Simulation summary

1T-NiTe2 (P-3m1)
functional: vdW-DF2
volume: 27.6 Å³ per atom
experiment: volume = 22.94 Å³/atom (diffraction)

V5SnN6 (No. 12)
functional: LDA
density of states within about 0.4 eV of the Fermi level: 0.696 states/eV per atom

potassium tetrachloropalladate (No. 123)
functional: optB88-vdW
remark: doubtful: it includes the strain energy of another functional's geometry
formation energy: -1.72 eV per atom
experiment: formation enthalpy = -259 kcal/mol

AgCrTe2 (No. 160)
functional: PBEsol
largest spin moment on one atom: 2.982 μB